orthorhombic Ag2Tl2AsCl in Pmn2_1 (+2% uniaxial strain along [001], other dimensions held) was studied in RPBE, where its theoretical Eg equals 0.00 eV. trigonal InAlNSb in P3m1 (+1% uniaxial strain along [0001]) was studied in LDA (remark: without LO-TO splitting), where its maximum zone-center phonon frequency (no LO-TO splitting) equals 659 cm^-1. Within rSCAN, hexagonal Mg2In2O5 in P6_3/mmc is found to have a me* of 0.27 m_0. Within MACE-MPA-0 (machine-learned potential), TiSi3C4 in P3m1 is found to have a volume per atom of 11.3 Å^3/atom. Within vdW-DF-cx, trigonal Co2NiSi6 in P-3m1 is found to have a volume per atom of 12.9 Å^3/atom. Ga3AlO6 in R3 was studied in HSEsol, where its theoretical lowest direct band-gap energy E_dir equals 4.858 eV. As measured, Al0.5Ga1.5O3 (alloy, monoclinic beta, C2/m) has a band gap of 5.15 eV (film, XPS energy loss onset). cubic potassium hexachlorostannate was studied in r²SCAN, where its volume per atom equals 27.8 Å^3/atom. In the lab, it shows a volume of 27.64 Å³/atom (diffraction). Ti in Im-3m was studied in GGA-PBEsol, where its electronic DOS g(EF) equals 2.043 states/eV per atom and its average electron speed at the Fermi level equals 3.153 10⁵ m/s. Within vdW-DF-cx, hexagonal Na2V3S6Te in P-62m is found to have a volume per atom of 18.7 Å^3/atom. Within AM05, monoclinic Mg2GeSiO6 in Cc is found to have a me* of 0.42 m_0. B2 ZnSc in Pm-3m was studied in GGA-PBE, where its density equals 4.857 g/cm³, its mean nearest-neighbor separation equals 2.905 Å, its lattice parameter a equals 3.354 Å and its mean distance between the scandium site and the 8 closest atoms equals 2.905 Å. Measurements on it find a = 3.35 Å (CsCl type, 298 K). Pt2Mo-type MoNi2 in Immm (+2% biaxial strain in the (001) plane) was studied in PET-MAD-S 1.6 (machine-learned potential), where its E_strained − E_unstrained equals 12.39 meV atom⁻¹ and its average of the two in-plane principal stresses (tension taken as positive) equals 7.963 GPa. triclinic Rh2CoZn5 in P-1 was studied in GGA-PBE, where its formation energy per atom equals -0.15 eV atom⁻¹. Within GGA-PBEsol, a two-dimensional crystal of ZrTiTe4 (-3% biaxial strain in its plane) is found to have a theoretical Eg of 0.00 eV. Within PBE0, trigonal In2AlSb3 in P3m1 (+2% uniaxial strain along [11-20], other dimensions held) is found to have a theoretical lowest direct band-gap energy E_dir of 1.564 eV. CaZnSeTe in R3m was studied in GGA-PBEsol, where its lowest q = 0 optical phonon frequency ν_opt (minus sign if imaginary) equals 49.18 cm^-1. rhombohedral KLiBi2O6 in R32 (on the lattice of KLiNb2O6) was studied in GGA-PBE (remark: doubtful), where its hole effective mass (harmonic mean over directions) equals 3.256 m_0. Within GGA-PBE, tetragonal Mg3ZnS2Se2 in I4/mmm is found to have a theoretical Eg of 0.17 eV. Within GGA-PBEsol, tetragonal InGa3N4 in P-4m2 (remark: without LO-TO splitting) is found to have a maximum zone-center phonon frequency (no LO-TO splitting) of 664 cm^-1. Within GGA-PBE, hexagonal DyNi4C in P6/mmm is found to have a formation energy per atom of -0.27 eV atom⁻¹. Within PET-OMat-S (machine-learned potential), V8Al2C3N3 in P3m1 is found to have a lowest q = 0 optical phonon frequency ν_opt (minus sign if imaginary) of 67.21 cm^-1. tetragonal Sm2MnPd2Sb4 in I4/mmm was studied in GGA-PBE, where its lattice parameter a equals 4.412 Å and its unit-cell parameter c equals 43.06 Å. Within GGA-PBE, tetragonal MnFe3PdNi3 in P4mm (-0.5% uniaxial strain along [110]) is found to have a theoretical Eg of 0.00 eV. Within GGA-PBE, orthorhombic InGa2As3 in Imm2 is found to have a volume per atom of 25.6 Å^3/atom.